DFT results

[DD-RSH-CAM] BiO2 (space group C2/c, #15), uniaxial [100] strain of -0.8%: calculated lowest direct band-gap energy E_dir = 2.956 eV; vs observed: unstrained BiO2 (C2/c): optical gap 2.0 eV (at an unstated temperature)
[HSE06 hybrid DFT] BaBi2B2O7 (space group R32): calculated lowest direct band-gap energy E_dir = 3.922 eV
[M05] Hg2AsI2 (space group P-1), at 8 GPa: calculated lowest direct band-gap energy E_dir = 2.763 eV
[DD-RSH-CAM] CdZn5O6 (space group P31m, #157), cell parameters taken from MgZn5O6: calculated lowest direct band-gap energy E_dir = 3.522 eV
[SG4] dehydroxylated pyrophyllite (Al2Si4O11) (space group P-1, #2), uniaxial [010] strain of -0.75%: calculated lowest direct band-gap energy E_dir = 4.425 eV
[vdW-DF-C09] RbO3Cl (space group P2_1/m, #11) (remark: doubtful: it relaxed to a cell whose proportions differ from the given one's by over 8%): calculated lowest direct band-gap energy E_dir = 5.035 eV
[HSE06 hybrid DFT] PdSeO3 (space group P21/m), -2.4% biaxial strain in the (001) plane: calculated lowest direct band-gap energy E_dir = 3.039 eV
[HSE06+D3(BJ)] SeS2 (space group C2), +1% uniaxial strain along [010]: calculated lowest direct band-gap energy E_dir = 2.812 eV